Crystal, Symmetry, Case, Theory, Remark, Result, measured
YB, R-3m, -, r2SCAN+D4, -, formation energy from the elements -0.43 eV atom⁻¹, -
Cu3MgV4O14, P1, -, r2SCAN+U, -, formation energy from the elements -2.02 eV atom⁻¹, -
SrMgSn, Pnma, -, r2SCAN, -, magnetic moment per atom 0.00 μB per atom, -
Cu2SiSeS2, Imm2, -, B3LYP, -, formation energy from the elements -0.54 eV atom⁻¹, -
Sm2NiPtO6, P2_1/c, -, r2SCAN+U, without scattering by spins, "BTE-calculated LTC along the a axis at room temperature using r2SCAN+U 5.47 W/(m·K); r2SCAN+U phonon thermal conductivity in the b direction at room temperature from the Boltzmann transport equation 6.39 W/(m·K); r²SCAN+U Boltzmann transport lattice thermal conductivity κ_lat along [001] at room temperature 5.59 W/(m·K); lattice thermal conductivity along the most conductive direction at room temperature (BTE, r2SCAN+U) 6.39 W/(m·K); directionally averaged isotopically pure lattice thermal conductivity κ_lat at room temperature from the Boltzmann transport equation with r²SCAN+U 5.97 W/(m·K)", -
La6Fe11Al3, I4cm, -, "r2SCAN+DMFT at 600 K with a fixed double counting, paramagnetic, from the conductivity under 0.5 eV", -, effective plasma frequency ω_p from the DMFT optical spectral weight below 0.5 eV 3.85 eV, -
ErAgTe2, P3m1, temperature: 300, Boltzmann equation in the hybrid HSE06, -, "orientationally averaged κ_ph at room temperature from the BTE with HSE06 force constants 0.98 W/(m·K); HSE06-BTE phonon thermal conductivity at room temperature, minimised over all directions 0.73 W/(m·K); ratio of largest to smallest principal lattice thermal conductivity at room temperature from the phonon Boltzmann equation at the HSE06 level 1.50; average phonon linewidth-to-frequency ratio at room temperature from the Boltzmann transport equation with HSE06 6.30 %; relative coherence contribution to the lattice thermal conductivity at room temperature (BTE, HSE06) 12.00 %", -
YSc2Te, Cmcm, -, r2SCAN+rVV10, -, formation energy from the elements -0.75 eV atom⁻¹, -
Ba6Bi3O2, I4/mmm, -, "r2SCAN+rVV10, from the Fermi surface", -, average plasma frequency 1.58 eV, -
Cu2InTe3, Cc, -, Boltzmann equation in r2SCAN+rVV10, -, "relative coherence contribution to the lattice thermal conductivity at room temperature (BTE, r2SCAN) 1.27 %; mean fractional phonon linewidth ⟨Γ/ω⟩ at room temperature from vdW-corrected r²SCAN 1.2 %", -
Cs3Ag7, Cmmm, -, r2SCAN, -, magnetic moment per atom 0.00 μB per atom, -
BeGeSbP, Cc, -, r2SCAN, -, "phonon thermal conductivity κ_ph in the direction where it is highest, from the Boltzmann equation with r2SCAN at room temperature 33.75 W/(m·K)", -
Li2GeO3, Cmc2_1, -, HSE06, -, calculated bandgap energy 5.71 eV, optical gap 6.0 eV
Fe5Co6Al, Immm, -, r2SCAN, -, G-modulus 122 GPa; E 304 GPa, -
Zr2Ti2C3, C2/m, (31-1) slab, r2SCAN, -, γ_surf 1.89 J/m2, -
Hf2PtCu, Fm-3m, -, r2SCAN, -, formation energy from the elements -0.58 eV atom⁻¹, -